Simulation summary

DFT-LDA predicts that Hf2PtAl (space group Pmmm) has an electronic DOS in a window of about ±0.4 eV centered on the Fermi energy of 0.847 states/eV per atom. LDA (VWN) gives ZrSnSe4 (space group C2/m) an electronic DOS in a window of about ±0.4 eV centered on the Fermi energy of 0.267 states/eV per atom. When BiFeO3 (R3c) is measured, the ordered moment is 3.9 μB (for Fe, give or take 0.2, including the spin that spreads onto neighbouring oxygen, at 5 K, by inelastic neutron scattering, on a single crystal). WC predicts that BiFeO3 (space group R3c) (remark: not the ground state) has an electronic DOS in a window of about ±0.4 eV centered on the Fermi energy of 0.617 states/eV per atom, a spin polarisation in the vicinity of the Fermi level of -59.03 % and a maximum local spin moment of 2.681 Bohr magnetons. PBEsol+SOC gives Cu3Se2 (space group P4mm) an electronic DOS in a window of about ±0.4 eV centered on the Fermi energy of 0.463 states/eV per atom. GGA-PBEsol predicts that PdFeCoNi (space group Pmmm) has an electronic DOS in a window of about ±0.4 eV centered on the Fermi energy of 0.819 states/eV per atom, a spin polarisation in the vicinity of the Fermi level of -62.75 % and a maximum local spin moment of 2.942 Bohr magnetons. GGA-PBE gives rhombohedral Bi (space group R-3m) (remark: doubtful: the k-mesh, or the interpolation on it, may be too coarse) an electronic DOS in a window of about ±0.4 eV centered on the Fermi energy of 0.199 states/eV per atom. GGA-PBE predicts that ordered PtGe0.5Si0.5 (space group Pmn2_1) has an electronic DOS in a window of about ±0.4 eV centered on the Fermi energy of 0.252 states/eV per atom. GGA-PBE predicts that W2VCrN4 (space group P2/m) (SL with (m, n) = (1, 1)) has an electronic DOS in a window of about ±0.4 eV centered on the Fermi energy of 0.539 states/eV per atom. GGA-PBEsol gives Ru2Co2Zn2SiGe (space group P-4m2) (2 + 2 superlattice) an electronic DOS in a window of about ±0.4 eV centered on the Fermi energy of 0.473 states/eV per atom. GGA-PBE predicts that NbWGeSi3 (space group Cm) has an electronic DOS in a window of about ±0.4 eV centered on the Fermi energy of 0.262 states/eV per atom. DFT-LDA gives TaWCN (space group P3m1) (SL with (m, n) = (2, 2)) an electronic DOS in a window of about ±0.4 eV centered on the Fermi energy of 0.335 states/eV per atom. rev-vdW-DF2 gives TiNbTa2Si8 (space group C222) (SL with (m, n) = (2, 2)) an electronic DOS in a window of about ±0.4 eV centered on the Fermi energy of 0.319 states/eV per atom.